Calculated properties

NiCl2 in R-3m, on the lattice of NiBr2 by vdW-DF-C09 -> magnetic moment per atom 0.67 μB/atom
ordered Sn0.375Si0.625 in Cmm2, constrained to the Ge3Si5 lattice by PBEsol -> density of states N(E) averaged over approximately EF ± 0.2 eV 0.090 states/eV per atom
Li2AuSn in F-43m by rev-vdW-DF2 -> average volume per atom 17.6 Å^3/atom; vs observed: volume = 16.68 Å³/atom (diffraction)
CrBr3 in R-3, (0001) plane strained biaxially by -0.5% by rev-vdW-DF2 -> strain perpendicular to the (0001) plane 0.244 %
GdN in Fm-3m by MACE-MPA-0 (machine-learned potential) -> average volume per atom 15.5 Å^3/atom; vs observed: volume = 15.62 Å³/atom (diffraction)
Ga2AlAs3 in I-4m2, +3% (001) biaxial strain, out-of-plane dimension fixed by PBEsol (remark: doubtful: the gap is so narrow that the bands may be crossed or inverted) -> calculated E_gap 0.10 eV
ordered Hf0.75Ti0.25N in Pm-3m by r2SCAN -> unit-cell edge length a 4.460 Å, mass per unit volume 11.97 g/cm³, mean NN distance 2.230 Å, minimum first-shell distance around Hf 2.230 Å, distance from hafnium to the furthest atom in its first coordination sphere 2.230 Å
gamma-CuBr in F-43m by PBEsol -> unit-cell edge length a 5.581 Å, mass per unit volume 5.481 g/cm³, mean NN distance 2.417 Å, minimum first-shell distance around Br 2.417 Å, distance from bromine to the furthest atom in its first coordination sphere 2.417 Å; vs observed: a = 5.691 Å (diffraction), density = 5 g/cm³